Benchmark for selenospinel CuRh2Se4

Band gap: calculated: SCAN 0.00 eV; WC 0.00 eV; DFT-PBEsol 0.00 eV; DFT-PBE 0.00 eV; hybrid DFT (HSE06) 0.00 eV; rSCAN 0.00 eV; r²SCAN+rVV10 0.00 eV; DFT (LDA) 0.00 eV; DFT (r2SCAN) 0.00 eV | lab: 0 eV (a metal, no gap)
Electron-phonon coupling: calculated: DFT (r2SCAN) 0.83 | lab: 0.64 (cubic spinel, ceramic, by McMillan's formula, specific heat and Tc)